{"formula": "MgAg2SnTe4", "sg": "Aem2", "xc": "PBE0-1/3", "calculated band gap [eV]": 1.99}
{"formula": "CaP2S4", "sg": "I4/m", "case": "using the CaB2S4 cell parameters", "xc": "HSE", "density of states within about 0.2 eV of the Fermi level [states/eV per atom]": 0.246}
{"formula": "BaSiO3", "sg": "P212121", "case": "-2.4% biaxial strain in the (001) plane", "xc": "r²SCAN", "median energy of the optical transitions [eV]": 12.08, "energy relative to the unstrained cell [meV/atom]": 8.843, "mean in-plane stress, positive in tension [GPa]": -3.479}
{"formula": "SrMgO4", "sg": "C2", "xc": "RS-DDH", "calculated smallest direct gap [eV]": 6.548}
{"formula": "MgSn2Sb2", "sg": "Cmc2_1", "xc": "r2SCAN-L", "calculated band gap [eV]": 0.00}
{"formula": "La2Hf2SiO9", "sg": "C2/m", "xc": "GGA-PBEsol", "formation energy [eV/atom]": -3.48}
{"formula": "RuTi2O6", "sg": "P312", "case": "biaxial ε_∥ = +0.75%, (0001) plane", "xc": "HSE", "largest spin moment on one atom [μB]": 1.453}
{"formula": "BaCO3", "sg": "R32", "xc": "vdW-DF-cx", "volume [Å³/atom]": 16.9, "lab value": "BaCO3 (Pnma): volume 15.23 Å³/atom (298 K, diffraction)"}
{"formula": "lithium metatantalate", "sg": "Cmcm", "xc": "SevenNet-l3i5 (machine-learned potential)", "volume [Å³/atom]": 14.7, "lab value": "LiTaO3 (R3c): volume 10.56 Å³/atom (diffraction)"}
{"formula": "Sc3InO6", "sg": "R3", "xc": "HSE", "onset of strong absorption (10 per μm) [eV]": 6.045, "reflectance at 589 nm [%]": 11.36, "refractive index at 589 nm": 2.017, "extinction coefficient at 589 nm": 0.000, "refractive index at 193 nm": 2.965, "extinction coefficient at 193 nm": 0.512}
{"formula": "BaCa3O4", "sg": "Pm-3m", "case": "on the lattice of SrCa3O4", "xc": "PBEsol+D3", "shear modulus (Hill average) [GPa]": 73.01, "Young's modulus (Hill average) [GPa]": 188.2, "elastic constant C11 [GPa]": 305.9, "elastic constant C12 [GPa]": 70.33, "elastic constant C44 [GPa]": 52.47}
{"formula": "HP1-SiS2", "sg": "P21/c", "case": "+2.4% shear strain between [010] and [100]", "xc": "evGW0@r2SCAN", "calculated band gap [eV]": 5.16}